Computed values

Task: estimate the BEEF-vdW result for Pt$_{3}$Pd$_{3}$Ag$_{3}$InGa$_{2}$ (No. 35).
Answer: atomic volume 17 A^3/atom

Q: What does DFT (PBEsol) give for ordered In$_{0.5}$Al$_{0.5}$Sb (No. 65) (remark: doubtful)?
A: The electronic density of states near the Fermi level (within about 0.2 eV) is 0.473 states/eV per atom and the mean Fermi velocity ⟨v$_{F}$⟩ is 8.419 10⁵ m/s.

Task: estimate the DFT (PBEsol) result for HgSnS (No. 11).
Answer: unit cell dimension a 6.272 Å, lattice constant b 3.986 Å, c 6.827 Å, crystal density 7.480 g/cm3, mean distance to the closest neighbouring atom 2.742 Å and average distance from Hg to its 6 nearest neighbors 3.082 Å

Q: What does EAM (force field) give for Ti$_{3}$Cu$_{2}$ (No. 139) (on the lattice of Zr3Cu2) (remark: without LO-TO splitting)?
A: The maximum zone-center phonon frequency (no LO-TO splitting) is 215 cm⁻¹.

Q: What does HSE06 hybrid DFT give for Cu2SiS3 (Imm2)?
A: The theoretical direct gap E$_{g}$,dir is 1.172 eV.
When Cu2SiS3 (Cc) is measured, the band gap is 2.56 eV (powder).

Q: What does PET-OMAD-S (machine-learned potential) give for TaRuAs (F-43m)?
A: The isotropic aggregate V$_{P}$ is 4.528 km/s, the transverse wave speed c$_{T}$ in a polycrystalline solid is 2.122 km/s and the θ$_{D}$ from elastic constants is 275.4 K.

Task: estimate the r2SCAN meta-GGA result for CdSc$_{2}$Se$_{4}$ (No. 111).
Answer: static dielectric constant ε$_{0}$ 9

Q: What does r2SCAN+D4 give for BaMg$_{2}$P$_{2}$O$_{8}$ (No. 148) (remark: without LO-TO splitting)?
A: The maximum zone-center phonon frequency (no LO-TO splitting) is 1178 cm⁻¹.

Q: What does optB88-vdW give for Zr$_{3}$PdPt$_{2}$Zn$_{3}$In$_{3}$ (No. 44) (at 5 GPa)?
A: The electronic density of states near the Fermi level (within about 0.4 eV) is 0.364 states/eV per atom.

Task: estimate the DFT (PBEsol) result for CsRbZnSe (No. 216) (remark: doubtful: two programs disagree under PBEsol).
Answer: lowest optical-branch frequency at the BZ center (negative for an imaginary mode) 47.69 cm⁻¹

Task: estimate the DFT (PBEsol) result for YScN2 (Pmmn) (remark: without LO-TO splitting).
Answer: maximum zone-center phonon frequency (no LO-TO splitting) 575 cm⁻¹

Q: What does r2SCAN meta-GGA give for AgCr2BiF8 (I422) (remark: without LO-TO splitting)?
A: The maximum zone-center phonon frequency (no LO-TO splitting) is 486 cm⁻¹.

Task: estimate the r2SCAN meta-GGA result for ordered MoSi$_{0.5}$Ge$_{0.5}$ (No. 65) (on the lattice of Ti2SiGe).
Answer: mean distance to the closest neighbouring atom 2.590 Å and avg. NN distance at the Mo site (12 neighbors) 2.798 Å

Task: estimate the SOGGA result for CaHfN$_{2}$ (No. 166).
Answer: theoretical electronic band gap 0.4 eV

Q: What does DFT (PBEsol) give for MgCdZn$_{2}$Se$_{4}$ (No. 121)?
A: The lowest optical-branch frequency at the BZ center (negative for an imaginary mode) is 56.41 cm⁻¹.

Q: What does HSE06 hybrid DFT give for Zr$_{8}$MgAl (No. 83) (remark: without LO-TO splitting)?
A: The maximum zone-center phonon frequency (no LO-TO splitting) is 266 cm⁻¹.

Q: What does PET-OMat-S (machine-learned potential) give for Sn4SSe2Te (Cmmm) (remark: without LO-TO splitting)?
A: The maximum zone-center phonon frequency (no LO-TO splitting) is 149 cm⁻¹.

Task: estimate the WC result for ZrPdGa (No. 187) (remark: doubtful).
Answer: electronic density of states near the Fermi level (within about 0.2 eV) 0.604 states/eV per atom

Task: estimate the PET-MAD-S 1.6 (machine-learned potential) result for tetragonal silver indium disulfide.
Answer: formation enthalpy -0.6 eV per atom

Task: estimate the HSE06 hybrid DFT result for Sr6AuN (C2/m).
Answer: theoretical electronic band gap 0.0 eV

Q: What does rVV10 give for 1T-TiSe2 (P-3m1)?
A: The electronic density of states near the Fermi level (within about 0.2 eV) is 0.347 states/eV per atom and the mean Fermi velocity ⟨v$_{F}$⟩ is 3.359 10⁵ m/s.

Task: estimate the PET-OMAD-S (machine-learned potential) result for SrTiN$_{2}$ (No. 166).
Answer: formation enthalpy -1.3 eV per atom

Q: What does r2SCAN+rVV10 give for LaPdMnGe2 (I-4m2)?
A: The theoretical electronic band gap is 0.0 eV.

Task: estimate the PET-OMAD-S (machine-learned potential) result for Zn2SSe (P3m1) (+1% biaxial strain in the (0001) plane).
Answer: energy difference ΔE with respect to the unstrained lattice 1.807 meV/atom and average in-plane stress (tensile positive) 1.368 GPa